DFT results

With rev-vdW-DF2, we obtain for Ga2B2N3P (Pmm2) an enthalpy of formation of -0.1 eV atom⁻¹.

With GGA-PBE, we obtain for Al3IrRu4Ti2 (P4mm) (remark: doubtful: it includes the strain energy of another functional's geometry) an enthalpy of formation of -0.8 eV atom⁻¹.

In the lab, AlYO3 (perovskite, Pnma) shows a formation enthalpy of -1813.4 kJ/mol (298 K). Calculations on AlYO3 (I4/mcm) with GGA-PBEsol yield an enthalpy of formation of -3.5 eV atom⁻¹.

When GeO2 (P42/mnm) is measured, the formation enthalpy is -580.1 kJ/mol (298.15 K). Calculations on rutile GeO2 with r²SCAN (remark: doubtful: it includes the strain energy of another functional's geometry) yield an enthalpy of formation of -1.9 eV atom⁻¹.

With GGA-PBEsol, we obtain for PdPtNi2Si4 (Pm) an enthalpy of formation of -0.6 eV atom⁻¹.

Calculations on YSiGeTaO8 (I-4m2) with LDA yield an enthalpy of formation of -3.0 eV atom⁻¹.

Calculations on PbHg2P2 (P-4m2) with vdW-DF-cx yield an enthalpy of formation of 0.3 eV atom⁻¹.

With PBE+U, we obtain for Ta2Zn2CoO8 (C2/c) an enthalpy of formation of -2.5 eV atom⁻¹.

With SevenNet-0 (machine-learned potential), we obtain for CdSiSb2 (P4/mmm) an enthalpy of formation of 0.3 eV atom⁻¹.

Calculations on Ga2ScLuO6 (P-3m1) with SevenNet-l3i5 (machine-learned potential) yield an enthalpy of formation of -2.7 eV atom⁻¹.

Calculations on TiHfPb2O6 (Amm2) with GGA-PBE (remark: doubtful: it includes the strain energy of another functional's geometry) yield an enthalpy of formation of -2.4 eV atom⁻¹.

Calculations on KBiHf2O6 (Amm2) with GGA-PBE yield an enthalpy of formation of -2.7 eV atom⁻¹.

With GGA-PBEsol, we obtain for CsNaNiF4 (I4mm) an enthalpy of formation of -2.2 eV atom⁻¹.

Calculations on Li4Br3Cl (Pm-3m) with GGA-PBEsol yield an enthalpy of formation of -1.7 eV atom⁻¹.

Calculations on Pt3Co2Al5 (C2/m) with rSCAN (remark: doubtful: it includes the strain energy of another functional's geometry) yield an enthalpy of formation of -0.8 eV atom⁻¹.

With GGA-PBE, we obtain for Sn3Fe5K2 (I4/mmm) an enthalpy of formation of 0.1 eV atom⁻¹.

Calculations on Cr4Na4PAs3 (Pmm2) with GGA-PBEsol yield an enthalpy of formation of -0.2 eV atom⁻¹.

Calculations on MoZrN2 (P3m1) with SCAN (remark: doubtful: it includes the strain energy of another functional's geometry) yield an enthalpy of formation of -0.9 eV atom⁻¹.

With SevenNet-l3i5+D3(BJ) (machine-learned potential), we obtain for CSi3O8 (R3m) an enthalpy of formation of -2.2 eV atom⁻¹.

With r²SCAN, we obtain for In3Ag4Au (P-6m2) an enthalpy of formation of 0.0 eV atom⁻¹.

In the lab, SiC (P63mc) shows a formation enthalpy of -66.6 kJ/mol (4H). With GGA-PBEsol, we obtain for 4H-SiC (P6_3mc) (initial structure: P63mc) an enthalpy of formation of -0.3 eV atom⁻¹.

With rSCAN, we obtain for In2AlAs3 (P3m1) (remark: doubtful: it includes the strain energy of another functional's geometry) an enthalpy of formation of -0.4 eV atom⁻¹.

With GGA-PBE, we obtain for Hf2BiLiO6 (C2/m) an enthalpy of formation of -2.6 eV atom⁻¹.

With GGA-PBEsol, we obtain for TaSiC2 (P-4m2) an enthalpy of formation of 0.2 eV atom⁻¹.